r2SCAN gives alpha-Ag₃VO₄ (temperature: 900, carriers: electrons, doping: 19) a P-wave modulus (AMSET input) of 89 GPa.
r2SCAN+rVV10 predicts that monoclinic Hg₂Zn₂TeSe₃(100) surface in C2 has a γ_surf of 0.4 J m-2.
r2SCAN+U gives orthorhombic MgRh₂Ge₂O₈ in Imm2 a density ρ of 5.69 g cm⁻³ and a decomposition energy (negative if stable) of 42 meV per atom.
r2SCAN+rVV10 predicts that Ba4Ge2Te5Se3 in P1 has a ΔEf of -1.4 eV atom⁻¹.
r2SCAN predicts that AlB2-type NbB2 in P6/mmm has a ΔEf of -0.8 eV atom⁻¹. Experimentally, it has a formation enthalpy of -219 kJ/mol (298 K, calorimetry).
rev-vdW-DF2 predicts that Al2Te5 in C2/m has a density ρ of 5.11 g cm⁻³ and a decomposition energy (negative if stable) of -12 meV per atom.
r2SCAN+rVV10 predicts that monoclinic Ag₃HgI₃ in C2/m has a cell volume per atom of 35 Å³/atom.
r2SCAN+rVV10 gives tetragonal SrCu₂Sb₂(112) surface in P4/nmm a work function Φ of 4.1 eV.
r2SCAN predicts that Cu5Au6In in P2/m has a bulk elastic modulus of 146 GPa.
r2SCAN predicts that rhombohedral CaLa₃Ir₈ in R3m has a r2SCAN resistivity of a square wire of width 8 nm at 300 K of 153.0 μΩ-cm.
r2SCAN predicts that monoclinic CoTeO₄ in P2₁/c has a cell volume per atom of 11 Å³/atom.
r2SCAN+rVV10 predicts that Ag2Cu2TiS4 in I-42m has a ΔEf of -0.6 eV atom⁻¹.
r2SCAN predicts that orthorhombic Mg₄In₃ in Immm has a G of 19 GPa and a tensile modulus of 50 GPa.
r2SCAN predicts that Hf₂CS MAX phase has a spectral bandwidth of optical hyperbolicity of 0.00 eV, a C* value in CIELAB colour space of 7, a L* of 74, an a* of 4, a CIELAB b* of 6 and a minimum plasma energy over polarizations of 2.62 eV.
r2SCAN predicts that B20 NiSi has a G of 45 GPa and a tensile modulus of 125 GPa. As measured, NiSi (Pnma) has a Young's modulus of 132 GPa (average for polycrystalline thin film).
r2SCAN predicts that K2Cd3GeAs4 in P-3m1 has a density ρ of 4.84 g cm⁻³, a decomposition energy (negative if stable) of 21 meV per atom, a cohesion energy of 2.41 eV atom⁻¹ and a total DOS at the Fermi energy of 0.02 per eV per atom.
r2SCANh gives orthorhombic Hg₂BeTe₃ in Cmc2₁ a clamped-ion dielectric permittivity ε(∞) of 9.46, a lowest optical phonon frequency at Γ of 24 1/cm and a maximum zone-center phonon frequency with LO-TO splitting of 447 1/cm.
an optimally tuned hybrid with spin-orbit coupling gives rhombohedral Ba₃Sc₄O₉ in R-3m a calculated energy gap of 5.6 eV.
r2SCAN predicts that rhombohedral Cd₅Te₄S in R3m has a density ρ of 5.54 g cm⁻³, a decomposition energy (negative if stable) of 32 meV per atom and a cohesion energy of 2.32 eV atom⁻¹.
G₀W₀@r2SCAN predicts that Mg2NF in I41/amd has a calculated minimum direct band gap (G0W0+SOC) of 4.73 eV and a lowest direct bandgap relative to the fundamental bandgap (one-shot GW with spin-orbit interaction) of 0.10 eV.
r2SCAN predicts that tetragonal Ti₂CoAl₈(112) surface in P4/mmm (NM calculation) has a work function Φ of 4.3 eV.
r2SCAN predicts that monoclinic La₂Ti₂O₇ in C2/m has a calculated energy gap of 4.6 eV. As measured, La2Ti2O7 (monoclinic perovskite, P21) has a band gap of 3.8 eV.
Boltzmann equation in the hybrid HSE06 predicts that cubic ZnCoFe₄O₈ in F-43m has a proportion of lattice thermal conductivity due to interband phonon tunnelling at 300 K (Boltzmann transport, HSE06) of 3.10 % and an average phonon linewidth-to-frequency ratio at 300 K from the Boltzmann transport equation with HSE06 of 2.19 %.
rev-vdW-DF2 predicts that InAsSe in Pnma has a cell volume per atom of 27 Å³/atom.
HSE06 gives CaSe in P63/mmc a total magnetic moment per atom of 0.0 μB/atom.
r2SCAN+rVV10 predicts that tetragonal La₂CdSi₂ in P4/mbm has a G of 38 GPa and a tensile modulus of 96 GPa.
r2SCAN predicts that rhombohedral InSn₄Te₅ in R-3m has a ΔEf of -0.3 eV atom⁻¹.
r2SCAN, from the Fermi surface gives Sc2InS in P63/mmc an average plasma frequency of 3.33 eV.
r2SCAN+rVV10 predicts that monoclinic MnIr₂ in Cm has a total magnetic moment per atom of 0.0 μB/atom.
r2SCAN predicts that orthorhombic Sc₅Ge₄ in Cmce has a G of 40 GPa and a tensile modulus of 104 GPa.
r2SCAN gives orthorhombic GdScO₃ in Pnma a bulk elastic modulus of 177 GPa.
r2SCAN gives antiperovskite Ca₃GeN a total magnetic moment per atom of 0.1 μB/atom.